{"compound": "B2NAs", "space_group": "#115", "method": "DFT (r2SCAN)", "volume [A^3/atom]": 9.6}
{"compound": "B2 RuSi", "method": "DFT (LDA)", "remark": "doubtful", "D(E) averaged from about 0.2 eV below to about 0.2 eV above EF [states/eV per atom]": 0.133}
{"compound": "diamond (C)", "system": "-1.6% (001) biaxial strain", "method": "DFT (PBEsol)", "directionally averaged hole effective mass (harmonic mean) [mₑ]": 0.332, "E_strained − E_unstrained [meV atom⁻¹]": 12.82, "mean in-plane normal stress in the tension-positive convention [GPa]": -20.02, "observed": "unstrained C (diamond, Fd-3m): hole mass = 0.75 m_e (298 K)"}
{"compound": "CdTe", "method": "DFT (PBEsol)", "unit-cell edge length a [Å]": 6.501, "density ρ [g cm⁻³]": 5.801, "mean nearest-neighbor separation [Å]": 2.815, "minimum distance from Cd to its nearest neighbors [Å]": 2.815, "longest Cd–neighbour distance in the first coordination sphere [Å]": 2.815, "observed": "a = 6.477 Å (cubic), density = 5.86 g/cm³ (cubic)"}
{"compound": "RuCuAl4", "space_group": "I422", "method": "DFT (r2SCAN)", "calculated band gap [eV]": 0.00}
{"compound": "IrNi", "space_group": "P-3m1", "method": "DFT (r2SCAN)", "D(E) averaged from about 0.2 eV below to about 0.2 eV above EF [states/eV per atom]": 1.076, "average Fermi velocity [10⁵ m/s]": 3.281, "spin polarization ratio near the Fermi energy [%]": -15.97, "maximum local spin moment [μ_B]": 0.762}
{"compound": "AlAg", "space_group": "#141", "method": "DFT (PBEsol)", "stiffness matrix element C13 [GPa]": 76.11, "stiffness matrix element C33 [GPa]": 162.7, "stiffness matrix element C44 [GPa]": 8.36, "Poisson's ratio νH in the Hill approximation": 0.436, "isotropic aggregate VP [km/s]": 4.188, "transverse sound velocity vt of the polycrystalline aggregate [km/s]": 1.412}
{"compound": "InP", "system": "under biaxial strain of +1.5% in the (111) plane, other dimensions fixed", "method": "DFT (PBEsol)", "mean nearest-neighbor separation [Å]": 2.560, "minimum distance from In to its nearest neighbors [Å]": 2.560, "longest In–neighbour distance in the first coordination sphere [Å]": 2.572}
{"compound": "Ga3Li", "space_group": "#221", "method": "rSCAN", "volume [A^3/atom]": 16.0}
{"compound": "fluorite-type SrCl2", "system": "-1.5% [111] uniaxial strain", "method": "HSE06@PBE", "calculated band gap [eV]": 6.72, "observed": "unstrained SrCl2 (Fm-3m): band gap = 7.5 eV (Cl K and L2)"}
{"compound": "NiRu3", "space_group": "#187", "method": "DFT (PBEsol)", "volume [A^3/atom]": 12.7}
{"compound": "SrZn2As2", "space_group": "P-3m1", "method": "DFT (PBEsol)", "remark": "without LO-TO splitting", "highest-frequency Γ mode without LO–TO splitting [1/cm]": 197}
{"compound": "CoCuAl2", "space_group": "Fm-3m", "method": "DFT (PBEsol)", "remark": "without LO-TO splitting", "highest-frequency Γ mode without LO–TO splitting [1/cm]": 331}
{"compound": "BaGeF6", "space_group": "#166", "method": "B3LYP", "calculated band gap [eV]": 8.52}
{"compound": "Cu2AgTi", "space_group": "#119", "method": "DFT (PBEsol)", "direction-averaged ρλ [10⁻¹⁶ Ω m²]": 11.01, "resistivity–mean free path product in the basal plane [10⁻¹⁶ Ω m²]": 9.100, "ρλ product along [001] [10⁻¹⁶ Ω m²]": 19.01, "Poisson's ratio νH in the Hill approximation": 0.365, "isotropic aggregate VP [km/s]": 4.931, "transverse sound velocity vt of the polycrystalline aggregate [km/s]": 2.276}
{"compound": "ZnNaGe", "space_group": "#129", "system": "constrained to the NaAlGe lattice", "method": "WC", "calculated band gap [eV]": 0.00}
{"compound": "SnHgLu", "space_group": "#216", "method": "DFT (LDA)", "lowest Γ-point phonon frequency excluding acoustic modes (imaginary reported as negative) [1/cm]": 109.5}
{"compound": "cubic HgF2", "system": "-1.6% [111] uniaxial strain", "method": "DFT (r2SCAN)", "unit-cell edge length a [Å]": 5.560, "density ρ [g cm⁻³]": 9.222, "mean nearest-neighbor separation [Å]": 2.375, "minimum distance from F to its nearest neighbors [Å]": 2.375, "longest F–neighbour distance in the first coordination sphere [Å]": 2.418, "average transverse strain [%]": 0.764, "observed": "unstrained HgF2 (fluorite type, Fm-3m): a = 5.54 Å"}
{"compound": "D022-Ga3Ti", "method": "revPBE", "D(E) averaged from about 0.2 eV below to about 0.2 eV above EF [states/eV per atom]": 0.353, "average Fermi velocity [10⁵ m/s]": 5.603}
{"compound": "L12 SnPt3", "system": "P = 3 GPa", "method": "PET-OMAD-S (machine-learned potential)", "remark": "without LO-TO splitting", "highest-frequency Γ mode without LO–TO splitting [1/cm]": 178}
{"compound": "L12 ScAl3", "space_group": "Pm-3m", "system": "-3% biaxial strain in the (110) plane", "method": "DFT (PBEsol)", "D(E) averaged from about 0.2 eV below to about 0.2 eV above EF [states/eV per atom]": 0.319, "average Fermi velocity [10⁵ m/s]": 7.094, "ħω_p (directional average) [eV]": 5.819, "direction-averaged ρλ [10⁻¹⁶ Ω m²]": 12.64, "E_strained − E_unstrained [meV atom⁻¹]": 21.00, "mean in-plane normal stress in the tension-positive convention [GPa]": -7.190}
{"compound": "Hg2STe", "space_group": "#156", "method": "DFT (PBEsol)", "remark": "without LO-TO splitting", "highest-frequency Γ mode without LO–TO splitting [1/cm]": 237}
{"compound": "TiTaB2", "space_group": "P4/mmm", "system": "on the lattice of TiTaC2", "method": "DFT (PBEsol)", "D(E) averaged from about 0.2 eV below to about 0.2 eV above EF [states/eV per atom]": 0.299, "average Fermi velocity [10⁵ m/s]": 7.597, "VRH shear modulus G [GPa]": 170.3, "isotropic Young's modulus in the Voigt–Reuss–Hill (VRH) scheme [GPa]": 436.3, "stiffness matrix element C11 [GPa]": 541.8, "stiffness matrix element C12 [GPa]": 325.1}
{"compound": "TaYSe4", "space_group": "#13", "method": "PET-OMAD-S (machine-learned potential)", "VRH shear modulus G [GPa]": 23.01, "isotropic Young's modulus in the Voigt–Reuss–Hill (VRH) scheme [GPa]": 61.71, "Poisson's ratio νH in the Hill approximation": 0.341, "isotropic aggregate VP [km/s]": 3.770, "transverse sound velocity vt of the polycrystalline aggregate [km/s]": 1.853, "Debye temperature derived from elastic moduli [K]": 214.2}